Benchmark for C5FeO5 (C2/c)

Volume. In the lab it is 16.01 Å³/atom (diffraction). Calculations give 15.43 Å³/atom with PET-OMAD-S+D3(BJ) (machine-learned potential), 15.04 Å³/atom with r2SCAN+D3(BJ), 13.81 Å³/atom with LDA, 15.77 Å³/atom with PET-OMat-S+D3(BJ) (machine-learned potential), 14.76 Å³/atom with SevenNet-0+D3(BJ) (machine-learned potential), 15.04 Å³/atom with PET-MAD-S 1.6+D3(BJ) (machine-learned potential), 15.9 Å³/atom with HSE06+D3, 14.72 Å³/atom with r2SCAN+rVV10, 12.95 Å³/atom with LDA+U, 15.15 Å³/atom with rVV10, 16.31 Å³/atom with MACE-MPA-0+D3(BJ) (machine-learned potential) and 15.14 Å³/atom with rev-vdW-DF2.

Highest zone-center phonon (calculated without LO-TO splitting). Measurements give 2116 cm⁻¹ (120 K, Raman spectroscopy). Calculations give 2095 cm⁻¹ with PET-OMAD-S+D3(BJ) (machine-learned potential), 2072 cm⁻¹ with rVV10 and 2160 cm⁻¹ with r2SCAN+D3(BJ).